Calculated properties

compound & symmetry & functional & volume [Å³ per atom] & lab value \\
\hline
Rb$_{8}$SnO$_{6}$ & P6$_{3}$cm & r2SCAN+rVV10 & 23.7 & - \\
Al10CeRu2 & Cmcm, No. 63 & r2SCAN & 16.3 & volume 16.59 Å³/atom (293 K, diffraction) \\
SrAlF6 & R-3m & r2SCAN & 12.1 & - \\
HfZrMnRh & P4mm & r2SCAN & 16.5 & - \\
Sr$_{2}$AuGe & P4/mmm & r2SCAN & 27.9 & - \\
SrAg$_{2}$In$_{5}$ & Immm & r2SCAN & 25.1 & - \\
Ni$_{2}$Pd$_{9}$Ag & P4/mmm & r2SCAN & 14.6 & - \\
K$_{2}$MgSn$_{2}$S$_{6}$ & C2/m & r2SCAN+rVV10 & 24.6 & - \\
Fe$_{3}$GeN & P$\bar{4}$m2 & r2SCAN & 11.5 & - \\
La$_{3}$CoPd & P2$_{1}$/c & r2SCAN & 26.4 & - \\
Ta8Fe & I4/mmm & r2SCAN & 17.3 & - \\
AgCuZrS$_{3}$ & Cmcm & r2SCAN & 18.6 & - \\
Rb$_{2}$CaPaTe$_{4}$ & P2/m & r2SCAN+rVV10 & 38.3 & - \\
CsSrFeF$_{6}$ & Imma & r2SCAN+U & 17.8 & - \\
V$_{5}$B$_{2}$Sb & I4/mcm & r2SCAN & 12.3 & - \\
RbNaRe$_{2}$O$_{8}$ & C2/m & r2SCAN & 17.1 & - \\
Sr$_{5}$Pt$_{2}$ & C2/c & r2SCAN & 35.5 & - \\
Co$_{5}$Ru & Amm2 & r2SCAN & 11.3 & - \\
KGeWO$_{5}$ & C2/c & r2SCAN+U & 13.6 & - \\
Ag3TaF8 & C222 & r2SCAN+rVV10 & 16.6 & - \\
BiH$_{4}$Cl & P2$_{1}$/m & r2SCAN+rVV10 & 16.5 & - \\
tricopper silicide (Cu$_{3}$Si) & C2/m & r2SCAN & 11.7 & - \\
La2Au3ZnAl4 & P-4m2 & r2SCAN & 20.6 & - \\
Yb$_{2}$ZnSe$_{4}$ & Fd$\bar{3}$m & r2SCAN+rVV10 & 25.7 & - \\
KNa$_{2}$SbCl$_{6}$ & R3 & r2SCAN+rVV10 & 27.6 & - \\
Sr$_{2}$SnGeTe$_{5}$ & Cmc2$_{1}$ & r2SCAN+rVV10 & 33.2 & - \\
Ag$_{2}$HgAuI$_{6}$ & P1 & r2SCAN+rVV10 & 34.8 & - \\
Y$_{2}$Pd$_{2}$Au & P4/mbm & r2SCAN & 21.1 & - \\
Sc$_{2}$MgPt$_{4}$Al & P4/mmm & r2SCAN & 16.2 & - \\
ScIn4Cl7 & C2/m & r2SCAN+rVV10 & 28.5 & - \\
Zr$_{4}$CuC$_{2}$N & R$\bar{3}$m & r2SCAN & 14.2 & - \\
K$_{3}$Tl$_{2}$S$_{4}$ & C2/c & r2SCAN+rVV10 & 30.3 & - \\